Simulation summary

| Compound | Space group | System | Theory | Remark | Result | measured |
|---|---|---|---|---|---|---|
| tetragonal AuInSe | #123 | - | DFT (PBE) | doubtful | cell length c 6.189 Å | - |
| trigonal PbSnIn2Sr2 | #156 | - | DFT (PBE) | doubtful | cell length c 9.838 Å | - |
| rhombohedral ordered Sn0.2Si0.8C | #160 | +1.5% isotropic strain within the (10-10) plane | DFT (PBEsol) | - | cell length c 39.80 Å; crystal density 4.139 g/cm^3; mean nearest-neighbor separation 1.921 Å; min. C–1NN distance 1.870 Å; longest C bond length in the first coordination shell 2.066 Å; out-of-plane strain ε⊥ for the (10-10) orientation -0.559 % | - |
| trigonal Al3AsSb2 | #156 | - | DFT (PBEsol) | doubtful | cell length c 20.91 Å | - |
| tetragonal ordered Hf0.75Zr0.25O2 | #115 | +1% isotropic strain within the (100) plane | DFT (PBEsol) | - | cell length c 10.41 Å; crystal density 9.429 g/cm^3; mean nearest-neighbor separation 2.064 Å; min. Hf–1NN distance 2.056 Å; longest Hf bond length in the first coordination shell 2.074 Å; out-of-plane strain ε⊥ for the (100) orientation -0.776 % | - |
| rhombohedral VTaLiNaO6 | #146 | +1.2% isotropic strain within the (11-20) plane | DFT (LDA) | - | cell length c 13.52 Å; crystal density 5.716 g/cm^3; mean nearest-neighbor separation 1.877 Å; min. V–1NN distance 1.730 Å; longest V bond length in the first coordination shell 1.751 Å; out-of-plane strain ε⊥ for the (11-20) orientation -0.864 % | - |
| tetragonal WSO6 | #99 | - | DFT (PBEsol) | doubtful | cell length c 4.072 Å | - |
| SiO2 | I4/mmm | -2% uniaxial strain along [100] | DFT (r2SCAN) | - | cell length c 5.234 Å; crystal density 1.923 g/cm^3; mean nearest-neighbor separation 1.603 Å; min. Si–1NN distance 1.601 Å; longest Si bond length in the first coordination shell 1.611 Å; mean transverse strain ε_trans 0.618 % | unstrained SiO2 (moganite, C2/c): density = 2.55 g/cm³ |
| trigonal Bi2Se | #164 | -1.2% isotropic strain within the (10-10) plane | DFT (PBEsol) | - | cell length c 23.69 Å; crystal density 9.247 g/cm^3; mean nearest-neighbor separation 3.004 Å; min. Se–1NN distance 2.922 Å; longest Se bond length in the first coordination shell 3.222 Å; out-of-plane strain ε⊥ for the (10-10) orientation 1.364 % | - |
| tetragonal V2HfH4 | #88 | -1% isotropic strain within the (100) plane | DFT (PBE) | - | cell length c 7.753 Å; crystal density 8.303 g/cm^3; mean nearest-neighbor separation 1.824 Å; min. Hf–1NN distance 2.023 Å; longest Hf bond length in the first coordination shell 2.041 Å; out-of-plane strain ε⊥ for the (100) orientation 1.054 % | - |
| monoclinic ordered Cs0.5Na0.5HO | #6 | - | DFT (PBEsol) | doubtful | cell length c 5.999 Å; conventional unit cell angle β 108.2 ° | - |
| InGaN2 | P3m1 | +1% biaxial strain in the (10-10) plane | DFT (PBEsol) | - | cell length c 5.555 Å; crystal density 6.507 g/cm^3; mean nearest-neighbor separation 1.999 Å; min. N–1NN distance 1.933 Å; longest N bond length in the first coordination shell 2.185 Å; out-of-plane strain ε⊥ for the (10-10) orientation -0.776 % | - |
| tetragonal NbZr2CN2 | #107 | - | DFT (PBEsol) | doubtful | cell length c 13.61 Å | - |
| AgY2Ge2 | P4/mbm | +2% biaxial strain in the (100) plane | DFT (PBE) | - | cell length c 4.360 Å; crystal density 6.399 g/cm^3; mean nearest-neighbor separation 2.768 Å; min. Ag–1NN distance 2.772 Å; longest Ag bond length in the first coordination shell 2.872 Å; out-of-plane strain ε⊥ for the (100) orientation -1.648 % | - |
| tetragonal dimolybdenum nitride | #141 | uniaxially strained by -0.75% along [100] | DFT (PBEsol) | - | cell length c 7.976 Å; crystal density 9.744 g/cm^3; mean nearest-neighbor separation 2.074 Å; min. N–1NN distance 2.073 Å; longest N bond length in the first coordination shell 2.108 Å; mean transverse strain ε_trans 0.187 % | unstrained Mo2N (tetragonal, I41/amd): a = 4.21, c = 8.06 Å; unstrained Mo2N (β, tetragonal, I41/amd): density = 9.3 g/cm³ |
| tetragonal ordered PbZr0.5Ti0.5O3 | #99 | - | DFT (r2SCAN) | doubtful | cell length c 8.494 Å | - |
| tetragonal Zn2Na2O3 | #96 | +2% isotropic strain within the (100) plane | DFT (r2SCAN) | - | cell length c 9.546 Å; crystal density 4.120 g/cm^3; mean nearest-neighbor separation 2.051 Å; min. Na–1NN distance 2.321 Å; longest Na bond length in the first coordination shell 2.549 Å; out-of-plane strain ε⊥ for the (100) orientation -1.983 % | - |
| tetragonal WTeMo2O12 | #75 | -1.5% isotropic strain within the (100) plane | DFT (r2SCAN) | - | cell length c 7.588 Å; crystal density 5.614 g/cm^3; mean nearest-neighbor separation 1.843 Å; min. Te–1NN distance 1.890 Å; longest Te bond length in the first coordination shell 1.912 Å; out-of-plane strain ε⊥ for the (100) orientation 0.654 % | - |
| Hf2GeSiO8 | I-4 | +1.2% biaxial strain in the (110) plane | DFT (PBEsol) | - | cell length c 10.53 Å; crystal density 8.069 g/cm^3; mean nearest-neighbor separation 1.788 Å; min. Ge–1NN distance 1.775 Å; longest Ge bond length in the first coordination shell 1.779 Å; out-of-plane strain ε⊥ for the (110) orientation -0.954 % | - |
| ilmenite-type ZnSnO3 | R-3 | -0.5% biaxial strain in the (10-10) plane | DFT (PBEsol) | - | cell length c 13.97 Å; crystal density 6.767 g/cm^3; mean nearest-neighbor separation 2.028 Å; min. O–1NN distance 2.019 Å; longest O bond length in the first coordination shell 2.304 Å; out-of-plane strain ε⊥ for the (10-10) orientation 0.474 % | unstrained ZnSnO3 (R-3): a = 5.284, c = 14.091 Å (powder, X-ray diffraction) |
| tetragonal Ga4Na | #139 | - | DFT (PBEsol) | doubtful | cell length c 11.25 Å; longest Na bond length in the first coordination shell 3.510 Å | a = 4.23, c = 11.272 Å (diffraction) |
| hexagonal molybdenum mononitride | #194 | -1.6% isotropic strain within the (10-10) plane | DFT (PBE) | - | cell length c 11.22 Å; crystal density 9.241 g/cm^3; mean nearest-neighbor separation 2.144 Å; min. Mo–1NN distance 2.129 Å; longest Mo bond length in the first coordination shell 2.197 Å; out-of-plane strain ε⊥ for the (10-10) orientation 1.133 % | unstrained MoN (phase not stated): density = 9180 kg/m³ |
| tetragonal PtSi4 | #125 | uniaxially strained by -4.5% along [100] | DFT (PBE) | - | cell length c 4.852 Å; crystal density 6.705 g/cm^3; mean nearest-neighbor separation 2.504 Å; min. Si–1NN distance 2.502 Å; longest Si bond length in the first coordination shell 3.353 Å; mean transverse strain ε_trans 2.248 % | - |
| tetragonal SnRuSr2O6 | #87 | -0.5% isotropic strain within the (100) plane | DFT (PBE) | not the ground state | cell length c 8.154 Å; crystal density 6.210 g/cm^3; mean nearest-neighbor separation 2.128 Å; min. Ru–1NN distance 1.977 Å; longest Ru bond length in the first coordination shell 2.038 Å; out-of-plane strain ε⊥ for the (100) orientation 0.465 % | - |
| MgZn3O4 | I-42m | +3% biaxial strain in the (100) plane | DFT (PBE) | - | cell length c 9.503 Å; crystal density 4.753 g/cm^3; mean nearest-neighbor separation 2.002 Å; min. O–1NN distance 1.996 Å; longest O bond length in the first coordination shell 2.015 Å; out-of-plane strain ε⊥ for the (100) orientation -4.616 % | - |
| tetragonal Ni3Co3FeGe | #99 | uniaxially strained by -1.2% along [100] | DFT (PBEsol) | - | cell length c 6.987 Å; crystal density 9.328 g/cm^3; mean nearest-neighbor separation 2.444 Å; min. Ge–1NN distance 2.476 Å; longest Ge bond length in the first coordination shell 2.514 Å; mean transverse strain ε_trans 0.472 % | - |
| tetragonal ordered Mg0.75Zn0.25S0.5Se0.5 | #139 | uniaxially strained by +1.5% along [100] | DFT (PBE) | - | cell length c 10.69 Å; crystal density 3.900 g/cm^3; mean nearest-neighbor separation 2.648 Å; min. Se–1NN distance 2.654 Å; longest Se bond length in the first coordination shell 2.704 Å; mean transverse strain ε_trans -0.369 % | - |
| rhombohedral AlFeLa2O6 | #148 | +1.6% isotropic strain within the (0001) plane | DFT (PBEsol) | doubtful: the cells may be in different spin or electronic states, so their differences needn't come from the stated change | cell length c 13.00 Å; crystal density 6.805 g/cm^3; mean nearest-neighbor separation 2.016 Å; min. Al–1NN distance 1.899 Å; longest Al bond length in the first coordination shell 1.899 Å; out-of-plane strain ε⊥ for the (0001) orientation 0.042 % | - |
| trigonal lanthanum yttriate | #156 | +1.5% isotropic strain within the (10-10) plane | DFT (PBE) | - | cell length c 6.138 Å; crystal density 5.953 g/cm^3; mean nearest-neighbor separation 2.328 Å; min. La–1NN distance 2.347 Å; longest La bond length in the first coordination shell 2.651 Å; out-of-plane strain ε⊥ for the (10-10) orientation -1.861 % | - |
| rhombohedral In7Te10 | #155 | +1.2% isotropic strain within the (11-20) plane | DFT (PBEsol) | - | cell length c 19.10 Å; crystal density 5.652 g/cm^3; mean nearest-neighbor separation 2.784 Å; min. In–1NN distance 2.745 Å; longest In bond length in the first coordination shell 2.867 Å; out-of-plane strain ε⊥ for the (11-20) orientation -0.816 % | unstrained In7Te10 (R32): a = 14.873, c = 18.91 Å (diffraction) |
| calomel (mercury monochloride) | - | -2% isotropic strain within the (100) plane | r2SCAN+D3(BJ) | - | cell length c 10.82 Å; crystal density 7.223 g/cm^3; mean nearest-neighbor separation 2.438 Å; min. Hg–1NN distance 2.438 Å; longest Hg bond length in the first coordination shell 2.558 Å; out-of-plane strain ε⊥ for the (100) orientation 3.678 % | unstrained HgCl (calomel, tetragonal, I4/mmm): a = 4.45, c = 10.89 Å; unstrained HgCl (tetragonal, I4/mmm): density = 7.15 g/cm³ (293 K) |
| MnFePtNi | P4mm | -1.5% biaxial strain in the (100) plane | DFT (LDA) | - | cell length c 6.869 Å; crystal density 13.02 g/cm^3; mean nearest-neighbor separation 2.458 Å; min. Fe–1NN distance 2.403 Å; longest Fe bond length in the first coordination shell 2.636 Å; out-of-plane strain ε⊥ for the (100) orientation 1.083 % | - |